Simulation summary

Task: estimate the PET-OMAD-S+D3(BJ) (machine-learned potential) result for In5Al3N4P4 in P3m1.
Answer: elastic stiffness c44 30.53 GPa, Poisson's ratio νH in the Hill approximation 0.345, Vickers hardness (empirical model) 5.268 GPa, isotropic aggregate VP 5.507 km/s, speed of sound (shear waves, polycrystal) 2.678 km/s and Debye temperature (elastic) 343.0 K

Q: What does PBEsol give for Mg2CdZnO4 in P4/mmm, #123 (-3% biaxial strain in the (001) plane)?
A: The strain perpendicular to the (001) plane is 2.950 %.

Task: estimate the PBE+D3(BJ) result for ScAlB2N4 in P3m1.
Answer: average volume per atom 10 Å³/atom

Task: estimate the PBEsol result for In3AlO6 in R3, #146 (+1.6% biaxial strain in the (0001) plane, other dimensions held) (remark: doubtful).
Answer: hole conductivity effective mass (directional harmonic mean) 2.593 m_0

Task: estimate the PW91 result for TiNbNi3Al3 in R3m, #160.
Answer: average DOS within approximately ±0.2 eV of the Fermi level 0.346 states/eV per atom

Q: What does PBEsol+D3 give for orthorhombic silicon(IV) selenide (-0.75% biaxial strain in the (001) plane) (remark: doubtful: it relaxed to a cell whose proportions differ from the given one's by over 8%)?
A: The conduction-band effective mass is 0.47 m_0.

Task: estimate the r2SCAN result for 1T-platinum(IV) selenide.
Answer: average DOS within approximately ±0.2 eV of the Fermi level 0.190 states/eV per atom

Task: estimate the PBE+U result for Cs4V2O5 in C2/c, #15.
Answer: highest spin magnetic moment among all atomic sites 1.800 Bohr magnetons

Q: What does Stillinger-Weber (force field) give for Cd5SeTe4 in R3m, #160?
A: The compression modulus is 45 GPa.

Q: What does PBEsol give for a sheet of MoS2 (-0.8% biaxial strain in its plane)?
A: The lowest zone-center optical phonon frequency (negative if imaginary) is 286.7 cm^-1.

Q: What does PBEsol give for YNbN2S in P-6m2, #187?
A: The lowest zone-center optical phonon frequency (negative if imaginary) is 73.57 cm^-1.

Task: estimate the PBE result for AgCu2Sn in Pmm2.
Answer: average volume per atom 17 Å³/atom

Task: estimate the PBE result for GeSb2Te4 (GST-124) in R-3m, #166 (remark: doubtful).
Answer: average DOS within approximately ±0.2 eV of the Fermi level 0.327 states/eV per atom

Q: What does r2SCAN give for BaPt5 in P6/mmm, #191 (-1.5% biaxial strain in the (0001) plane, other dimensions held)?
A: The average DOS within approximately ±0.2 eV of the Fermi level is 0.545 states/eV per atom and the average in-plane stress (tensile positive) is -5.431 GPa.

Task: estimate the LAK result for PtSn3P2 in P1 (-2.4% biaxial strain in the (001) plane).
Answer: average DOS within approximately ±0.4 eV of the Fermi level 0.086 states/eV per atom

Task: estimate the rev-vdW-DF2 result for TiSiS2 in Pmm2, #25.
Answer: average volume per atom 18 Å³/atom

Q: What does PET-OMAD-S (machine-learned potential) give for HfNbN2 in P4/mmm, #123?
A: The formation enthalpy is -1.6 eV per atom.

Q: What does PET-OMAD-S (machine-learned potential) give for KNbSe2 in P63/mmc (remark: without LO-TO splitting)?
A: The highest optical phonon frequency at Γ is 300 cm^-1.

Task: estimate the PBE result for TaNb5N6 in Cm, #8 (+3% biaxial strain in the (001) plane).
Answer: average DOS within approximately ±0.4 eV of the Fermi level 0.215 states/eV per atom, elastic strain energy 35.05 meV per atom and average in-plane stress (tensile positive) 16.94 GPa

Task: estimate the PBE result for Na2LaYO4 in C2/m, #12 (-1% uniaxial strain along [100]).
Answer: conduction-band effective mass 0.45 m_0

Q: What does rev-vdW-DF2 give for PbWSe4 in P2/m, #10?
A: The mass density is 7.949 g/cm^3, the mean nearest-neighbour (NN) spacing is 2.596 Å, the length of lattice vector a is 5.736 Å, the cell length b is 3.525 Å, the unit-cell parameter c is 7.341 Å and the conventional unit-cell parameter β is 95.84 °.

Task: estimate the SevenNet-0 (machine-learned potential) result for HfW2ZrN2 in P4mm, #99 (remark: doubtful: it relaxed to a cell whose proportions differ from the given one's by over 8%).
Answer: average volume per atom 14 Å³/atom

Q: What does PBEsol give for ThNi2Si2 in I4/mmm, #139?
A: The lowest zone-center optical phonon frequency (negative if imaginary) is 103.5 cm^-1.

Task: estimate the HSE06 result for BaTiO2S in Pm, #6 (-1.6% uniaxial strain along [010]).
Answer: calculated min. direct gap 2.793 eV

Q: What does BLYP give for PbSrZr2O6 in P4/mmm, #123?
A: The average volume per atom is 15 Å³/atom.

Q: What does PBE give for CoPd in P-6m2?
A: The average volume per atom is 13 Å³/atom.

Q: What does MACE-MPA-0 (machine-learned potential) give for GaAlSe3 in Cm, #8?
A: The Hill shear modulus is 19.52 GPa, the VRH-averaged elastic modulus E is 51.93 GPa, the Poisson's ratio νH in the Hill approximation is 0.331, the isotropic aggregate VP is 4.011 km/s, the speed of sound (shear waves, polycrystal) is 2.018 km/s and the Debye temperature (elastic) is 236.5 K.

Task: estimate the optB88-vdW result for NbWS4 in P-6m2.
Answer: average DOS within approximately ±0.2 eV of the Fermi level 0.454 states/eV per atom

As measured, Hf3N4 (I-43d) has a band gap of 2.05 eV (soft X-ray absorption and emission spectroscopy).
Q: What does PBE give for Hf3N4 (trihafnium tetranitride) in Fd-3m, #227?
A: The calculated band gap is 0.9 eV.

Q: What does LDA give for WCrN2 in P3m1, #156 (remark: doubtful)?
A: The total DOS at the Fermi energy is 0.543 states/eV per atom.

Task: estimate the MACE-MPA-0 (machine-learned potential) result for MoGeSi in I4mm, #107 (+2.4% biaxial strain in the (110) plane, other dimensions held).
Answer: elastic strain energy 22.83 meV per atom and average in-plane stress (tensile positive) 9.725 GPa

Task: estimate the WC result for Zr2GeSiO8 in I-4.
Answer: calculated min. direct gap 4.039 eV